DFT results

With HSE, we obtain for Au5Ag (P2/m) a computed band gap Eg of 0.0 eV. Calculations on tetragonal Ru₄Nb₅Hf₃ (No. 139) (+1% axial strain in the [001] direction) with r²SCAN+D3(BJ)-ATM+SOC yield a cell volume per atom of 17 Å3/atom. Calculations on rhombohedral Rh₅Mg (No. 155) (+1.2% biaxial strain parallel to (0001)) with GGA-PBEsol yield a lowest optical phonon frequency at Γ (imaginary shown as negative) of 102.2 1/cm. Calculations on Pb2Sn2Se2STe (Cm) with r²SCAN+rVV10 yield an enthalpy of mixing ΔH_mix from the Cm end members Pb₂Sn₂S₃Te and Pb₂Sn₂Se₃Te of 3.222 meV per atom. With GGA-PBEsol, we obtain for pyrochlore Sc2Si2O7 (Fd-3m) (-3% biaxial strain in the (111) plane, other dimensions held) (remark: without LO-TO splitting) a highest-frequency Γ mode without LO–TO splitting of 962 1/cm. Calculations on PbB2SnO6 (R-3) (+1% uniaxial strain along [0001]) with r²SCAN yield a cell volume per atom of 12 Å3/atom. Calculations on monoclinic Zr₂SSe₂Te (No. 8) (-0.5% axial strain in the [010] direction) with r²SCAN+D3(BJ) yield a lowest optical phonon frequency at Γ (imaginary shown as negative) of 64.38 1/cm. Calculations on ScO2 (P-1) (+1% uniaxial strain along [001]) with r²SCAN+D3(BJ) yield a cell volume per atom of 11 Å3/atom. With HSE, we obtain for tetragonal BeSe (beryllium selenide) (No. 136) (-1% axial strain in the [001] direction) a computed band gap Eg of 3.7 eV. Experimentally, unstrained BeSe (F-43m) has a band gap of 4.2 eV. With r²SCAN+SOC, we obtain for monoclinic Cd₃PCl₃ (No. 6) an average electron effective mass of 0.26 m0. Calculations on CsRbHBr (R3m) with r²SCAN yield a cell length a of 4.706 angstrom, a cell length c of 23.49 angstrom, a crystallographic density Dx of 3.309 g/cm3, an average distance from each atom to its closest neighbor of 3.251 angstrom and an average bond length from Br to its 6 closest atoms of 3.502 angstrom. Calculations on Ti4NbCo (P4/mmm) with mBEEF yield a magnetic moment of 0.1 μ_B/atom. With PBEsol+U, we obtain for monoclinic PbV₂O₆ (lead(II) metavanadate) (No. 12) a computed direct band gap of 2.106 eV. In the lab, PbV2O6 (Pnma) shows a band gap of 2.6 eV. Calculations on monoclinic SnCdCu₂Se₃Te (No. 8) (-1.5% biaxial strain parallel to (010)) with HSE yield a computed direct band gap of 0.704 eV, an E(ε) − E(0) of 4.001 meV per atom and an average in-plane stress (tensile positive) of -1.573 GPa. With PET-MAD-S 1.6 (machine-learned potential), we obtain for CaAg2Ga3 (P6/mmm) a lowest optical phonon frequency at Γ (imaginary shown as negative) of 23.52 1/cm. With GGA-PBEsol, we obtain for cubic AgCu₂Ru (No. 216) (remark: without LO-TO splitting) a highest-frequency Γ mode without LO–TO splitting of 212 1/cm.